Simulation summary

MEAM (force field) predicts that Ni₃Co₄Mn [P-4m2] has a shear modulus (VRH average) of 79.40 GPa, a polycrystalline Young's modulus (Hill) of 209.3 GPa, an elastic constant C11 of 271.3 GPa, an elastic constant C12 of 152.9 GPa, an elastic constant C13 of 152.4 GPa and an elastic constant C33 of 264.8 GPa. optB88-vdW predicts that Al₂Ru [I4/mmm] (+0.5% biaxial strain in the (001) plane) has a softest optical mode frequency at q = 0 (negative if unstable) of 233.8 cm⁻¹. GGA-PBEsol predicts that Fe7CoNi6 [P4/mmm] has an a-axis lattice constant of 2.464 Å, a c of 24.73 Å, a volumetric mass density of 8.871 g/cm³, an avg. NN distance r_NN of 2.464 Å, a shortest center-to-vertex distance in the Co coordination polyhedron of 2.464 Å and a maximum distance from Co to its first-shell neighbors of 2.473 Å. SevenNet-0 (machine-learned potential) gives PbSiGe2 [P3m1] (-2.25% uniaxial strain along [0001]) a strain energy per atom of 1.556 meV/atom and a longitudinal stress in uniaxial tension (+) or compression (−) of -0.803 GPa. In the lab, CuGaO2 (Pna21) shows an optical gap of 1.47 eV (at an unstated temperature, by diffuse reflectance, on a powder). HSE06 gives 2H-CuGaO2 [P63/mmc] a calculated E_g (direct) of 3.810 eV. GGA-PBEsol gives antiperovskite Rh₃ErC a calculated VBM–CBM gap of 0.0 eV. Experiment gives InN (F-43m) a highest zone-centre phonon of 457 cm⁻¹ (film, Raman scattering). GGA-PBE gives rock-salt indium mononitride (on the lattice of ScN) (remark: without LO-TO splitting) a maximum zone-center phonon frequency (no LO-TO splitting) of 374 cm⁻¹. HSE06@PBE predicts that Zr₂N₂ClBr [Pmm2] (+1.6% biaxial strain in the (001) plane, other dimensions held) has a calculated E_g (direct) of 2.975 eV. GGA-PBE predicts that SrMgTe4 [P21/c] has a ΔE_f of -0.8 eV atom⁻¹. As measured, unstrained Y2O3 (cubic, Ia-3) has a band gap of 5.6 eV. HSE06@PBE predicts that A-type yttrium(III) oxide (+0.5% biaxial strain in the (0001) plane) has a calculated VBM–CBM gap of 5.9 eV. PET-OMAD-S (machine-learned potential) gives NbSiC₂ [P3m1] (+1% uniaxial strain along [11-20]) a cell volume per atom of 12 Å^3/atom. GGA-PBE predicts that CuPt-ordered InGaP2 [R3m] (-3.6% biaxial strain in the (10-10) plane) has a c of 19.21 Å, a volumetric mass density of 4.545 g/cm³, an avg. NN distance r_NN of 2.387 Å, a shortest center-to-vertex distance in the Ga coordination polyhedron of 2.327 Å, a maximum distance from Ga to its first-shell neighbors of 2.459 Å and a lattice strain Δd/d_0 of the (10-10) planes of 2.553 %. GGA-PBEsol predicts that MoNbC₂ [P4/mmm] has an electronic density of states near the Fermi level (within about 0.2 eV) of 0.451 states/eV per atom, a mean Fermi speed of 6.942 10⁵ m/s, a shear modulus (VRH average) of 200.9 GPa, a polycrystalline Young's modulus (Hill) of 503.0 GPa, an elastic constant C11 of 585.1 GPa and an elastic constant C12 of 286.2 GPa. GGA-PBE gives W₅Ti [Cmmm] (at 3 GPa) a calculated VBM–CBM gap of 0.0 eV. When Nb3Si (Pm-3m) is measured, the volume is 18.79 Å³/atom (diffraction). GGA-PBEsol predicts that Cu3Au-type Nb₃Si has a cell volume per atom of 16 Å^3/atom. PET-OMat-S (machine-learned potential) gives Hg2AsBr [P3m1] a ΔE_f of -0.2 eV atom⁻¹. HSE06 predicts that FeVP₂S₆ [C2] (at 4 GPa) has a largest atomic spin magnetic moment of 3.402 μB. GGA-PBE predicts that TiCs₄GeCl₁₂ [R-3m] (remark: doubtful) has a directionally averaged hole effective mass (harmonic mean) of 2.645 m_0. GGA-PBEsol gives CoRh [R-3m] a cell volume per atom of 12 Å^3/atom. LDA predicts that CdK₄P₂ [R-3m] (+1% uniaxial strain along [0001]) (remark: doubtful) has a static k value of 8. r²SCAN predicts that AlCu₂Ti₃ [Pmmn] (+0.8% uniaxial strain along [010]) has an electronic density of states near the Fermi level (within about 0.4 eV) of 0.529 states/eV per atom. PET-OMat-S (machine-learned potential) predicts that TiZrBa₂O₆ [Fm-3m] (+2% biaxial strain in the (001) plane) has a cell volume per atom of 14 Å^3/atom. HSE06@PBE gives Au₂Cs₂Br₅Cl [Fmm2] a calculated VBM–CBM gap of 1.3 eV. revPBE+D3(BJ) gives Sn₂CuAu [P-3m1] an electronic density of states near the Fermi level (within about 0.2 eV) of 0.319 states/eV per atom and a mean Fermi speed of 11.32 10⁵ m/s. LDA gives SbB₃N₄ [Imm2] an electronic density of states near the Fermi level (within about 0.2 eV) of 0.213 states/eV per atom. PET-OMat-S (machine-learned potential) predicts that NiRuGe₂ [P2₁] (-0.8% biaxial strain in the (010) plane) has a strain energy per atom of 1.069 meV/atom and a direction-averaged in-plane stress σ_ip (positive for tension) of -1.527 GPa. r²SCAN gives Ga₆N₅P [P3m1] an a-axis lattice constant of 3.285 Å, a c of 16.30 Å, a volumetric mass density of 5.665 g/cm³ and an avg. NN distance r_NN of 1.982 Å. PET-OMat-S (machine-learned potential) gives LuLaRu6Sn4 [P6/mmm] (at 3 GPa) a cell volume per atom of 19 Å^3/atom. LDA gives GaInNSb [P3m1] (-3% biaxial strain in the (0001) plane, other dimensions held) an electronic density of states near the Fermi level (within about 0.2 eV) of 0.233 states/eV per atom and a direction-averaged in-plane stress σ_ip (positive for tension) of -6.051 GPa. GGA-PBEsol predicts that ordered Mg₀.₇₅Zn₀.₂₅O [P3m1] (-3% biaxial strain in the (11-20) plane) has a calculated VBM–CBM gap of 2.1 eV. GW (G0W0 from PBE) predicts that ScInN2 [R-3m] (-0.75% uniaxial strain along [0001]) has a calculated E_g (direct) of 3.039 eV. rev-vdW-DF2 gives CuFeSeTe [Pmm2] a cell volume per atom of 21 Å^3/atom.